Calculated properties

compound, symmetry, system, method, work function [eV], observed
MoN (molybdenum nitride), "P6_3/mmc, no. 194", "(11-20) face, 5.7 Å film", PBE, 4.19, MoN (phase not stated): work function = 5.33 eV (capacitor top electrode material)
VO2(R), -, "(001) face, 7.0 Å film", PBEsol, 4.78, VO2 (P21/c): work function = 4.81 eV
(110) body-centered cubic Au surface, -, 9.3 Å film, PBE, 5.21, "Au (fcc, Fm-3m): work function = 5.37 eV ((110) face)"
(0001) beta-MoSi2 surface, "P6_222, no. 180", 8.8 Å film, rev-vdW-DF2, 4.46, MoSi2 (I4/mmm): work function = 4.73 eV